formula; space group; system; method; remark; result; measured
delafossite CuAlO₂; R3̄m, rhombohedral; -; HSEsol; -; static dielectric constant 8; static permittivity = 5.5 (single crystal, along c, polarized infrared reflectance)
CdSb-type ZnSb; -; -; vdW-DF2; -; "longitudinal speed of sound 2.96 km/s; transverse speed of sound 1.52 km/s; Debye temperature 160 K"; longitudinal speed of sound = 4.088 km/s (polycrystal, 295 K, ultrasonic pulse-echo), transverse speed of sound = 2.25 km/s (at room temperature, from ultrasonic elastic constants), Debye temperature = 225 K (orthorhombic, 80 K)
Fe₂B₂O₅; P1̄, triclinic; -; r2SCAN; -; "lattice constant a 3.263 Å; lattice constant b 6.114 Å; lattice constant c 9.308 Å; cell angle α 104.12 degrees; cell angle β 90.45 degrees; cell angle γ 91.73 degrees"; a = 3.231, b = 6.157, c = 9.355 Å (single crystal, single-crystal diffraction, on the paper's own axes)
α-quartz-type GaAsO4; P3121; -; RPBE; -; bulk modulus 34 GPa; -
double perovskite Ba₂YbTaO₆; -; -; BLYP; -; formation energy -3.1 eV per atom; -
Cs₂HgSn₃Se₈; P2₁2₁2₁, orthorhombic; -; r2SCANh; -; "lattice constant a 8.048 Å; lattice constant b 13.118 Å; lattice constant c 18.737 Å"; a = 7.92, b = 12.666, c = 18.538 Å (293 K, diffraction, on the paper's own axes)
cubic pyrochlore AgSbO₃; -; -; SCAN; -; lattice constant a 10.280 Å; a = 10.32 Å (pyrochlore type, X-ray powder diffraction)
Cd₄P₂I₃; Pbca, orthorhombic; -; rVV10; -; volume 30 Å³ per atom; volume = 28.83 Å³/atom (diffraction)
H₄B₂O₄; P2₁/c, monoclinic; -; HSEsol; -; volume 10 Å³ per atom; volume = 8.98 Å³/atom (273 K, diffraction)
Sr₃Cr₂O₈; R3̄m, rhombohedral; -; HSEsol; -; calculated least direct gap 2.28 eV; -
Ni2Si; Pnma; -; revPBE; -; "lattice constant a 5.055 Å; lattice constant b 3.751 Å; lattice constant c 7.109 Å"; a = 5.007 Å (powder XRD at room temperature, on the paper's own axes)
tetragonal GeO₂; -; -; r2SCAN0; -; calculated band gap 5.4 eV; band gap = 4.6 eV (rutile, single crystal, spectroscopic ellipsometry)
Zn₂MoO₄(SeO₃); P2₁, monoclinic; -; PBEsol; -; volume 14 Å³ per atom; volume = 13.87 Å³/atom (293 K, diffraction)
rhombohedral BiI₃; R3̄, rhombohedral; at the r2SCAN+rVV10 geometry; DD-r2SCANH with spin-orbit coupling; -; calculated band gap 2.2 eV; band gap = 1.7 eV (direct)
NaYbP₂S₆; P1̄, triclinic; -; HSE06+D3; -; calculated least direct gap 1.73 eV; -
MoPt2-type VPt2; Immm; -; vdW-DF-cx; -; volume 14 Å³ per atom; volume = 14.39 Å³/atom (diffraction)
TmPO4; I41/amd; -; PBE; -; "lattice constant a 6.887 Å; lattice constant c 5.990 Å"; a = 6.822, c = 5.98 Å (zircon, powder XRD)
AlB2-type MgB₂; P6/mmm, hexagonal; -; vdW-DF3-opt2; -; volume 10 Å³ per atom; volume = 9.68 Å³/atom (diffraction)
inverse spinel Fe₂TiO₄; Imma, orthorhombic; -; PBE+D3; D3 may have made this false; spin moment of Fe 3.15 μB; Fe2TiO4 (phase not stated): ordered moment = 4.2 μB (for Fe, 4.2 K)
lacunar spinel GaV₄S₈; F4̄3m, cubic; -; PBE; -; volume 18 Å³ per atom; volume = 17.34 Å³/atom (diffraction)
KF; Fm3̄m, cubic; -; B3LYP; -; calculated band gap 8.2 eV; band gap = 11.0 eV (rock-salt, approximate)
Cs2ZnGe3S8; P21/c; on the r2SCAN+rVV10 structure; G₀W₀@HSE06; it relaxed far from the starting structure; calculated least direct gap 4.27 eV; -
B2 PdIn; -; -; LDA; -; volume 17 Å³ per atom; -
K₃Ta₂AsS₁₁; Cc, monoclinic; based on the r2SCAN crystal structure; G₀W₀@r2SCAN; -; calculated least direct gap 3.40 eV; optical gap = 2.21 eV (powder, electronic absorption spectroscopy)